In the lab, Al2O3 (C2/m) shows a volume of 9.37 Å³/atom (diffraction). At the PBEsol level, θ-aluminum oxide (space group C2/m, #12) shows an atomic volume of 9.4 Å^3/atom. According to PBEsol, orthorhombic Zn2LiNa3S4 (space group Imm2, #44) (at 10 GPa) has an atomic volume of 16.1 Å^3/atom. According to LDA, monoclinic KH2PO3S (space group Cm, #8) (+0.5% biaxial strain in the (010) plane) (remark: doubtful) has a harmonic mean of the directional hole effective masses of 7.178 m₀. At the r2SCAN level, orthorhombic Sn4Pt (space group Ccce, #68) (remark: doubtful: it includes the strain energy of another functional's geometry) shows a ΔHf of -0.23 eV per atom. At the PBEsol level, a sheet of ScAsSe2Te shows a calculated band gap of 1.15 eV. At the LDA level, HgPbSTe (space group R3m) shows a calculated lowest direct band-gap energy E_dir of 0.376 eV. At the LDA level, PbBi2SnO6 (space group R3) shows an atomic volume of 15.1 Å^3/atom. According to rVV10, GeTi3C3Sn (space group P3m1) has an atomic volume of 16.2 Å^3/atom. Measurements on unstrained BP (zincblende, F-43m) find an electron mass of 0.67 m_e (300 K). At the LDA level, wurtzite BP (space group P63mc) (+0.5% biaxial strain in the (0001) plane) shows an effective mass of electrons of 0.33 m₀. In the lab, CdMg3 (P63/mmc) shows a formation enthalpy of -22.6 kJ/mol for CdMg3, or -0.0586 eV/atom (298 K). At the PBE level, hexagonal CdMg3 (space group P6_3/mmc, #194) shows a ΔHf of -0.08 eV per atom. At the PBE level, orthorhombic GeSc2Se2Te2 (space group Pmm2, #25) (+1.5% biaxial strain in the (010) plane) shows an atomic volume of 27.5 Å^3/atom. Experiment gives CoAl (Pm-3m) a bulk modulus of 162 GPa (CsCl type). At the PBEsol level, B2 cobalt aluminide (space group Pm-3m, #221) shows a B0 of 195 GPa.